DFT results

Lu2O2(O2) (space group C2/m) was studied in r2SCAN meta-GGA, where its mean sound velocity (Debye average) equals 3.18 km s⁻¹, its maximum sound velocity over all directions equals 6.19 km s⁻¹, its minimum sound velocity over all directions equals 2.27 km s⁻¹, its longitudinal acoustic impedance of the polycrystalline aggregate equals 51.3 MRayl and its κ_min (Cahill, 300 K) equals 1.03 W/m-K. Within AMSET without the carriers' screening of phonons (r²SCAN's bands fitted to HSE06's, with spin-orbit coupling), Na2MgGeO4 (space group Pc) is found to have a POP share of the total hole scattering rate at 900 K (pure crystal) of 79 %, a p-type power factor anisotropy at 900 K (AMSET, best-axis peak over worst-axis value at the same doping) of 1.4, a doping-optimised p-type AMSET power factor along the most favourable axis at 900 K of 0.6 μW/(cm K²), an AMSET-predicted p-type electrical conductivity at a carrier density of 10¹⁹ cm⁻³ and T = 900 K of 0.00 S/cm and a μ_h (p = 10¹⁹ cm⁻³, 900 K, AMSET) of 0.0 cm2/V·s. Within DFT (PBEsol), B2 ScPt is found to have a magnetic moment per atom of 0.00 μ_B/atom. Within r²SCAN+rVV10, Zn4Se3S (space group Pmn21) is found to have an E_f of -0.86 eV atom⁻¹. Nb3Sb2Te5 (space group I-43m) was studied in r2SCAN meta-GGA, where its theoretical density equals 7.96 g/cm3, its decomposition energy ΔE_d (compound minus competing phases) equals 6 meV/atom and its crystal binding energy relative to isolated atoms equals 4.04 eV atom⁻¹. Within r2SCAN meta-GGA, ZrVAs (space group Pnma) is found to have a cell volume per atom of 16.7 Å3/atom. Ag2InGaSe4 (space group I-4) was studied in HSE06 hybrid DFT, where its theoretical band-gap energy equals 1.19 eV. Experiment gives AgGa0.5In0.5Se2 (alloy, I-42d) a band gap of 1.4 eV (optical transmission edge). Within HSE06 hybrid DFT, tetragonal zircon BiVO4 (space group I41/amd) is found to have a theoretical smallest valence-to-conduction band separation at the same k-point of 3.74 eV. Within r2SCAN meta-GGA, Y2Ir5P2 (space group R-3m) is found to have a cell volume per atom of 16.6 Å3/atom. SrSmAl4 (space group F-43m) was studied in linear response in r²SCAN, where its dimensionless e-ph coupling constant equals 0.38. CuTaO3 (space group C2/m) was studied in MPB, on r²SCAN with the gap of HSE06, where its minimum center-to-center spacing of two waveguides at a wavelength of 532 nm equals 700 nm. YAlSe3 (space group Pm) was studied in r2SCAN meta-GGA, where its high-frequency dielectric constant ε_∞ (r2SCAN) equals 5.38.